Computed values

## SnHfS2Se2 in P-3m1
HSE06+D3(BJ) results
computed band gap: 0.73 eV

## InSbO3 in Pna21
PBEsol results
volume: 18.1 Å³/atom

## C16 Zr2Ni in I4/mcm
LDA results
density of states within about 0.2 eV of the Fermi level: 0.985 states/eV per atom

## RuTa2 in P-3m1
PBEsol results
resistivity times mean free path, ρλ (along c): 12.13 10⁻¹⁶ Ω m²
energy relative to the I4/mmm structure: -7.28 meV/atom

## Ti3HfGe2C6 in P3m1, using the HfTi3Si2C6 cell parameters
r2SCAN results
mean distance to the nearest neighbour: 1.995 Å
mean distance from the Ge site to its 4 nearest neighbours: 1.984 Å

## InGa4PAs4 in R3m, at 3 GPa
GFN1-xTB (tight binding) results
remark: without LO-TO splitting
highest zone-center phonon frequency: 348 cm-1

## ThCu2Sb2 in P-3m1
PBEsol results
density of states within about 0.2 eV of the Fermi level: 0.159 states/eV per atom
shear modulus (Hill average): 17.82 GPa
Young's modulus (Hill average): 50.03 GPa
elastic constant C11: 171.9 GPa
elastic constant C12: 64.33 GPa
elastic constant C13: 47.64 GPa

## BeCs4As2 in R-3m
r2SCAN0 results
computed band gap: 2.30 eV

## SnPbSc2O6 in R3
PBEsol results
elastic constant C13: 94.00 GPa
elastic constant C33: 195.8 GPa
elastic constant C44: 55.30 GPa
Poisson's ratio (Hill average): 0.322
longitudinal speed of sound in a polycrystal: 5.855 km/s
transverse speed of sound in a polycrystal: 3.003 km/s

## Cd2Hg2Se3Te in Pm, (100)-plane biaxial strain: -1.5%
PBEsol results
lowest optical phonon at the zone centre (negative if imaginary): 19.15 cm⁻¹

## Ga4MgO7 in C2/c
DD-r2SCANH results
computed smallest direct gap: 6.193 eV

## Mg3N2 in R-3c, uniaxial strain ε = -1% along [0001]
LDA results
computed smallest direct gap: 1.391 eV
experiment: unstrained Mg3N2 (Ia-3): band gap 2.8 eV

## AlRuMg in Pmmm
PET-OMat-S (machine-learned potential) results
lowest optical phonon at the zone centre (negative if imaginary): 159.0 cm⁻¹

## Sc2CH2 in P-3m1, using the Sc2CF2 cell parameters
rVV10 results
lowest optical phonon at the zone centre (negative if imaginary): 184.7 cm⁻¹

## Ba3S2Se in P-3m1
AM05 results
mean electron effective mass: 0.40 m_e

## Bi2SrBaNa2 in P-4m2
PBEsol results
lowest optical phonon at the zone centre (negative if imaginary): 43.98 cm⁻¹